Calculated properties

Calculations on intermetallic Ag₉Cu in No. 47 with r2SCAN meta-GGA yield a formation energy of 0.04 eV/atom.
With r2SCAN meta-GGA, we obtain for CuNb13O33 in C2/m a volume per atom of 14.2 A^3/atom. In experiments on it, the volume is 14.04 Å³/atom (294 K, diffraction).